Simulation summary

With DFT-LDA, we obtain for Al2In2PAsSb2 (Cm) a volume of 27 Å³/atom.
Calculations on LiSbO$_2$ (C2/c, monoclinic) with MACE-MPA-0 (machine-learned potential) yield a volume of 16 Å³/atom.
Calculations on PbSnSeTe (Pmm2, orthorhombic) with r2SCAN meta-GGA yield a volume of 31 Å³/atom.
Calculations on beta-HgS (F$\bar{4}$3m, cubic) with PET-OMat-S+D3(BJ) (machine-learned potential) yield a volume of 26 Å³/atom. As measured, HgS (F-43m) has a volume of 25.05 Å³/atom (diffraction).
Calculations on La$_2$Ti$_4$Pd$_3$Rh (Amm2, orthorhombic) with PET-MAD-S 1.6 (machine-learned potential) (remark: doubtful: it relaxed to a cell whose proportions differ from the given one's by over 8%) yield a volume of 21 Å³/atom.
Calculations on La$_3$GeS$_2$ (P$\bar{3}$m1, trigonal) with DFT (PBEsol) yield a volume of 26 Å³/atom.
With HSE12, we obtain for L12 NbRh$_3$ a volume of 14 Å³/atom. Experimentally, NbRh3 (Pm-3m) has a volume of 14.34 Å³/atom (diffraction).
Calculations on TiSe$_2$ (Fd$\bar{3}$m, cubic) with GFN1-xTB (tight binding) yield a volume of 21 Å³/atom. Experiment gives TiSe2 (P-3m1) a volume of 21.60 Å³/atom (diffraction).
With r2SCAN meta-GGA, we obtain for Sc$_2$HfZnN (P4/mmm, tetragonal) a volume of 17 Å³/atom.
With PET-OMat-S (machine-learned potential), we obtain for MgNb$_2$O$_5$ (Cmcm, orthorhombic) a volume of 15 Å³/atom.
Calculations on HfTaGa (Ima2, orthorhombic) with HSE06 hybrid DFT yield a volume of 18 Å³/atom.
With r2SCAN meta-GGA, we obtain for HgTl$_2$PbBr$_4$ (C2/m, monoclinic) a volume of 35 Å³/atom.
Calculations on Hf$_6$Ga$_2$C (P4/mmm, tetragonal) with r2SCAN meta-GGA yield a volume of 19 Å³/atom.
With HSE06 hybrid DFT, we obtain for LaZnPN (R3m, rhombohedral) a volume of 20 Å³/atom.
With DFT (PBEsol), we obtain for Sc$_3$AlN$_4$ (I4/mmm, tetragonal) (under an applied pressure of 10 GPa) a volume of 10 Å³/atom.
Calculations on CaLaPdZn (F$\bar{4}$3m, cubic) with DFT (PBEsol) yield a volume of 23 Å³/atom.
With HSE06 hybrid DFT, we obtain for InSb (under uniaxial strain of +1% in the [110] direction) (remark: doubtful: the k-mesh, or the interpolation on it, may be too coarse) a volume of 35 Å³/atom. In experiments on unstrained InSb (F-43m), the volume is 33.85 Å³/atom (diffraction).
With PET-OMat-S (machine-learned potential), we obtain for SrMgPdSnGe (C222$_1$, orthorhombic) a volume of 24 Å³/atom.
With DFT-LDA, we obtain for InPtPd$_2$ (P4/mmm, tetragonal) a volume of 15 Å³/atom.
Calculations on Rb$_2$ScInBr$_6$ (R$\bar{3}$, rhombohedral) with PET-MAD-S 1.6 (machine-learned potential) yield a volume of 37 Å³/atom.
Calculations on CuIn$_4$ (Pm$\bar{3}$m, cubic) with DFT (PBEsol) yield a volume of 25 Å³/atom.
With SevenNet-l3i5 (machine-learned potential), we obtain for MnCuGa (P6$_3$/mmc, hexagonal) a volume of 14 Å³/atom.
With DFT-LDA, we obtain for Pb$_5$C$_2$Ge$_3$ (R3m, rhombohedral) (under an applied pressure of 4 GPa) a volume of 23 Å³/atom.
Calculations on In$_2$Al$_2$As$_3$P (Amm2, orthorhombic) with r2SCAN meta-GGA yield a volume of 25 Å³/atom.